r²SCAN predicts that CrCoZn2 (P4mm) has a volume of 12.8 Å³/atom.
r²SCAN predicts that Nb6Ta2Zr (No. 12) has a volume of 18.5 Å³/atom.
r²SCAN gives Mo2Na2O7 (No. 64) a volume of 14.2 Å³/atom.
r2SCAN+rVV10 predicts that C6H12O12·2H2O (P-1) has a volume of 7.2 Å³/atom. Experiment gives C6H12O12·2H2O (P-1) a volume of 7.50 Å³/atom (295 K, diffraction).
r²SCAN predicts that Rh6CaSbAs3 (No. 187) has a volume of 16.2 Å³/atom.
r²SCAN gives Fe2Rh9Ir (P4/mmm) a volume of 13.6 Å³/atom.
r²SCAN predicts that InZn3Pt4Ca2 (No. 115) has a volume of 19.2 Å³/atom.
r2SCAN+rVV10 predicts that C30H18N4O6 (P1) has a volume of 10.0 Å³/atom.
r2SCAN+rVV10 predicts that PaBaRbSe4 (No. 107) has a volume of 35.2 Å³/atom.
r²SCAN gives Ti10CuSb5 (I422) a volume of 17.9 Å³/atom.
r²SCAN gives Pu3UCe2N6 (No. 12) a volume of 15.6 Å³/atom.
r2SCAN+rVV10 gives InTlI2 (No. 38) a volume of 37.3 Å³/atom.
r²SCAN predicts that NiSrSi (No. 14) has a volume of 21.4 Å³/atom.
r²SCAN gives TiScB3 (No. 63) a volume of 10.2 Å³/atom.
r²SCAN gives Zr4C3Sb (P63/mmc) a volume of 15.5 Å³/atom.
r2SCAN+rVV10 predicts that Sc2PuBr6 (C2/m) has a volume of 28.1 Å³/atom.
r²SCAN predicts that In2Au5Pd (No. 55) has a volume of 17.9 Å³/atom.
r²SCAN predicts that AcLiPH (No. 129) has a volume of 18.5 Å³/atom.
r2SCAN+rVV10 gives K2ZnBr4 (P21/m) a volume of 31.9 Å³/atom. When it is measured, the volume is 33.26 Å³/atom (291 K, diffraction).
r2SCAN+U+rVV10 predicts that MoBaCl6 (No. 148) has a volume of 28.1 Å³/atom.
r²SCAN predicts that CoMgLa3 (No. 12) has a volume of 30.4 Å³/atom.
r²SCAN gives InPd8Sb2 (No. 12) a volume of 16.7 Å³/atom.
r²SCAN predicts that Au3AgCu4 (No. 139) has a volume of 14.5 Å³/atom.
r²SCAN predicts that Pt4Pd3Fe2 (No. 12) has a volume of 14.6 Å³/atom.
r²SCAN predicts that CuAg5Se4 (No. 71) has a volume of 20.6 Å³/atom.
r2SCAN+rVV10 predicts that TlRbCs2Br6 (No. 14) has a volume of 39.7 Å³/atom.
r2SCAN+U predicts that Fe7CoSr8O24 (No. 221) has a volume of 11.4 Å³/atom.
r²SCAN predicts that Cu2Ti5S10 (P-1) has a volume of 17.4 Å³/atom.
r²SCAN predicts that MoW2Ta3 (No. 65) has a volume of 16.7 Å³/atom.
r²SCAN gives Pt2Rh4Y2B (No. 139) a volume of 15.4 Å³/atom.
r2SCAN+rVV10 gives Cr4GeTe8 (No. 216) a volume of 27.7 Å³/atom.
r2SCAN+U+rVV10 gives W2OF8 (No. 13) a volume of 13.6 Å³/atom.